According to PBEsol, AlB2-type Zn₂Sc has a speed of sound (shear waves, polycrystal) of 3.144 km s⁻¹ and an elastic-constant Debye temperature TD of 405.8 K.

According to optB88-vdW, Cu2ZnGeS2Se2 [Fmm2] has an E_form of -0.5 eV per atom.

At the MS-PBEl level, Heusler InCu₂Sc (-1% biaxial strain in the (001) plane) shows an atomic volume of 16 Å³/atom. Measurements on unstrained InCu2Sc (Fm-3m) find a volume of 16.09 Å³/atom (diffraction).

At the rVV10 level, As2Se3 [P-3m1] (+2.4% biaxial strain in the (0001) plane, other dimensions held) shows an E(ε) − E(0) of 10.37 meV atom⁻¹ and an average of the two in-plane principal stresses (tension taken as positive) of 2.667 GPa.

According to GW (G₀W₀@r²SCAN), β-selenium dioxide [Pmc2₁] (+0.8% biaxial strain in the (001) plane) has a calculated smallest direct gap of 5.861 eV.

According to MS1, Ba2AgCu [P4/mmm] has an atomic volume of 32 Å³/atom.

At the r²SCAN level, IrCoSc₈ [P1̄] shows a D_calc of 4.760 g/cc, a mean nearest-neighbour distance of 2.722 Å, a lattice parameter a of 5.935 Å, a b-axis length of 5.939 Å, a c of 6.540 Å and an average distance between Co and its 8 nearest neighbours of 2.721 Å.

According to r²SCAN, PbAg₂BeTe₄ [I4̄2m] (remark: without LO-TO splitting) has a highest optical phonon frequency at Γ of 458 cm^-1.

According to PBEsol, SnPb₂MgS₄ [C2/m] has an average of the 6 shortest interatomic distances from the S site of 2.858 Å.

At the LDA+SOC level, Pd₂CoFe₃ [P4/mmm] shows a net magnetization of 1.8 Bohr magnetons per atom.

According to r²SCAN, AuCuAg₂Sb₂ [P4̄m2] has a near-Fermi-level density of states (DOS, window half-width ≈ 0.4 eV) of 0.290 states/eV per atom, a highest Γ-point phonon frequency of the simulation cell of 153.7 cm^-1 and a ΔH_mix relative to AgCuSb (P4/nmm) and AgAuSb (P4/nmm) of 7.825 meV atom⁻¹.

According to PBEsol, HfSnO4 [Cmmm] (-3% biaxial strain in the (001) plane) (remark: without LO-TO splitting) has a highest optical phonon frequency at Γ of 815 cm^-1.

At the Stillinger-Weber (force field) level, ordered ZnS₀.₅Se₀.₅ [I4̄2d] shows an atomic volume of 21 Å³/atom.

According to RPA@r²SCAN, WN [P63/mmc] has an E_form of -0.2 eV per atom. Measurements on WN (phase not stated) find a formation enthalpy of -24 kJ/mol.

At the vdW-DF-cx level, HfSTe [R3̄m] shows a near-Fermi-level density of states (DOS, window half-width ≈ 0.2 eV) of 0.215 states/eV per atom.

At the WC level, ordered Sr₀.₅Ca₀.₅Ga [Amm2] shows a near-Fermi-level density of states (DOS, window half-width ≈ 0.2 eV) of 0.539 states/eV per atom and a mean Fermi speed of 4.612 10⁵ m/s.